- Sm8RhPd7Sb16 (space group I-4m2): DFT (PBEsol) cell volume per atom 23.2 A^3/atom
- gamma-brass Ni2Zn11: DFT (PBEsol) cell volume per atom 13.0 A^3/atom [experiment: volume 13.65 Å³/atom (diffraction)]
- CaCu3O12Sn4 (space group Im-3): HSE06 hybrid DFT (remark: the magnetic order is undecided) net magnetic moment μ 0.15 μB per atom
- AsMgPSn (space group I2_12_12_1): HSE06 hybrid DFT calculated direct gap E_g^dir 1.67 eV, calculated band gap with SOC 1.61 eV
- N5NbTi4 (space group I4/m), (001) face: r2SCAN meta-GGA (remark: on (001), N next to Nb, H to N) E_ads(dissociated NH3, adjacent fragments, r2SCAN) -0.11 eV
- Ga7VMo8O32 (space group Fmm2): r2SCAN+U heat of formation -2.06 eV per atom
- Mg2PdCu3 (space group R-3m), (20-25) surface: r2SCAN meta-GGA work function φ 3.81 eV
- CrIr5 (space group Cmmm): r2SCAN meta-GGA G-modulus 221 GPa, Young's modulus E 541 GPa
- BeCdTe2 (space group I-42d): r2SCAN+rVV10 G-modulus 24 GPa, Young's modulus E 63 GPa
- bismuthyl nitrate (BiO(NO3)) (space group Aem2): r2SCAN+D4 theoretical density 5.99 g/cm3, ΔE vs. competing phases 39 meV/atom [experiment: BiO(NO3) (phase not stated): density 4.93 g/cm³ (298 K)]
- Al6Ge5 (space group R-3c), neutral vacancy on the Al sublattice (V_Al): r2SCAN+rVV10 change in total cell magnetization due to one vacancy 0.00 Bohr magnetons
- As2CdCuLa (space group P3m1): r2SCAN+rVV10 theoretical density 6.76 g/cm3, ΔE vs. competing phases 28 meV/atom, E_coh per atom 3.96 eV per atom
- Sc4Se3Tl (space group R-3m), (01-15) face: r2SCAN meta-GGA E_surf 0.72 J m⁻²
- CuHf4Pd (space group Cmmm), (010) face: r2SCAN meta-GGA E_surf 1.84 J m⁻²
- Mn2VO5 (space group Pnma): HSE06 hybrid DFT heat of formation -2.17 eV per atom
- hcp yttrium (space group P6_3/mmc), (0001) face: RPBE ΔE_H (RPBE) -0.95 eV, ΔE_O (RPBE) -3.41 eV, RPBE adsorption energy difference E_ads(H) − E_ads(O) 2.46 eV
- Ni15O32Si8Zn (space group C2/m), (20-1) face: r2SCAN+U E_surf 1.91 J m⁻²
- Ba2Ga3Ge (space group Pmm2), neutral vacancy on the Ga sublattice (V_Ga): r2SCAN+rVV10 change in total cell magnetization due to one vacancy 0.00 Bohr magnetons
- HgK2Se4Sn (space group I-42m): HSE06+D3 calculated bandgap 2.51 eV [experiment: HgK2Se4Sn (tetragonal): band gap 2.01 eV]
- Mg3Te5Zn2 (space group I-4m2): r2SCAN+rVV10 net magnetic moment μ 0.00 μB per atom
- chalcopyrite lithium indium telluride (space group I-42d): HSE06 hybrid DFT calculated direct gap E_g^dir 2.32 eV [experiment: band gap 1.5 eV (tetragonal, direct)]
- MnPt2Sc (space group Pmmm): r2SCAN meta-GGA calculated bandgap 0.00 eV
- FeNiCuGe2 (space group P3m1): r2SCAN meta-GGA cell volume per atom 13.6 A^3/atom
- CuIn2Li2 (space group R-3m): r2SCAN meta-GGA G-modulus 34 GPa, Young's modulus E 85 GPa
- A15 BiNb3, (221) face: r2SCAN meta-GGA work function φ 3.78 eV
- alpha-tantalum hemicarbide, (0001) face: DFT (PBEsol) work function φ 4.89 eV
- Sn5Te6 (space group R-3m), neutral vacancy on the Te sublattice (V_Te): r2SCAN+rVV10 change in total cell magnetization due to one vacancy 0.00 Bohr magnetons
- CaCu2Zn3 (space group P6/mmm), (10-10) face: RPBE (remark: relaxed again to a volume 10% larger than its try's) ΔE_O (RPBE) -1.47 eV
- cubic perovskite lanthanum indate: r2SCAN meta-GGA cell volume per atom 14.1 A^3/atom [experiment: LaInO3 (Pnma): volume 13.97 Å³/atom (295 K, diffraction)]
- Ge2IrY2 (space group C2/m): r2SCAN meta-GGA theoretical density 8.26 g/cm3, ΔE vs. competing phases -9 meV/atom, E_coh per atom 5.64 eV per atom, DOS(E_F) 0.39 per eV per atom
- F32MgNi3Y8 (space group C2/m): r2SCAN+U (remark: the magnetic order is undecided) maximum on-site magnetic moment 1.74 Bohr magnetons, saturation magnetization 0.04 T, energy by which FM order is favored over the best competing order 0.0 meV per magnetic atom
- AgAs2In3Se2 (space group P-4m2): HSE06 hybrid DFT calculated bandgap 0.45 eV